Simulation summary

With PBEsol, we obtain for ScInGa2O6 (R3) (-1.5% isotropic strain within the (0001) plane) an energy relative to the unstrained cell of 6.534 meV/atom and a mean in-plane stress, positive in tension of -5.996 GPa.
Calculations on Be (P63/mmc) (+1.6% biaxial strain in the (0001) plane) with PET-MAD-S 1.6 (machine-learned potential) yield a volume of 8.2 Å³ per atom. Experiment gives unstrained Be (P63/mmc) a volume of 8.11 Å³/atom (diffraction).